First-principles data

- Rb2CrF5 in P4/mmm, No. 123, biaxially strained by +4.5% in the (001) plane: rMGGAC net spin moment 0.00 μB per atom
- Nb3Sb in Pm-3n, No. 223: r2SCAN meta-GGA ρ(300 K) 66.2 μΩ·cm; vs expt.: resistivity = 70 μΩ cm (single crystal, 295 K, spot-welded leads)
- MgTiAgIn in P4mm, No. 99: AM05 volume 18.6 Å³/atom
- Ta3Mo5 in P-4m2, No. 115: r2SCAN meta-GGA a-axis lattice constant 4.523 Å, c-axis lattice parameter 6.406 Å, density 12.96 g/cm3, average nearest-neighbor distance 2.762 Å
- NaBiSSe in R3m, No. 160: PET-OMAD-S (machine-learned potential) B_0 37 GPa
- Ti3S in R-3c, No. 167: r2SCAN meta-GGA density 4.280 g/cm3, average nearest-neighbor distance 2.303 Å, a-axis lattice constant 5.434 Å, c-axis lattice parameter 15.99 Å, ⟨d⟩ from the S site to its 6 NNs 2.303 Å
- K3VO4 in I-42m, No. 121, biaxially strained by +2% in the (001) plane: r2SCAN meta-GGA static dielectric constant ε_0 7.2
- Be2TeO in P-4m2, No. 115: r2SCAN meta-GGA (remark: doubtful: the cell and its end members may not have kept one structure) energy of mixing ΔE_mix (reference states: BeTe and BeO, both in space group F-43m) 757.0 meV atom⁻¹
- Li2SiSSe2 in Imm2: RPA@r2SCAN ΔH_f -1.06 eV per atom
- YAgGe in P63mc, No. 186: LDA (VWN) D(E) averaged from about 0.2 eV below to about 0.2 eV above E_F 0.154 states/eV per atom
- wurtzite AlAs, -2.4% [0001] uniaxial strain: DFT (PBEsol) (remark: without LO-TO splitting) top zone-centre optical mode 366 cm^-1; vs expt.: unstrained AlAs (zinc blende, F-43m): highest zone-centre phonon = 363 cm⁻¹ (Raman)
- AuNi2Si in I4/mcm: DFT (PBEsol) ΔH_f -0.28 eV per atom